According to revTPSS, ZnSnGePAs in #1 (under biaxial strain of -2% in the (001) plane) has a calculated VBM–CBM gap of 0.00 eV.
At the HSE level, double perovskite Sr₂YTaO₆ (at 4 gigapascals) shows a calculated VBM–CBM gap of 5.51 eV. As measured, Sr2YTaO6 (P21/c) at ambient pressure has an optical gap of 4.7 eV (at room temperature, from the onset of optical absorption).